Computed values

ZnInAsTe (space group Pmn2₁) / DD-r²SCANH with spin-orbit coupling / calculated band-gap energy 1.17 eV
BAs₃O₆ (space group P2₁) / HSE06 / calculated band-gap energy 5.44 eV
NaMgZnBeScSe₅ (space group Pm) / HSE06 / calculated band-gap energy 2.31 eV
CaAl₂Se₄ (space group P3̄m1) / r²SCAN+rVV10 / calculated band-gap energy 1.35 eV
NaLaTi₂O₆ (space group R32) / HSE06 / calculated band-gap energy 3.64 eV
Cu₄Mg₃WO₈ (space group R3̄m) / HSE06 / calculated band-gap energy 1.76 eV
Sr₂MgWO₆ (space group I4/m) / HSE06 / calculated band-gap energy 4.48 eV [observed: optical gap = 3.6 eV (at room temperature, from the onset of optical absorption)]
Sr7EuAg8(AsO4)8 (space group Cm) / HSE06 / calculated band-gap energy 0.08 eV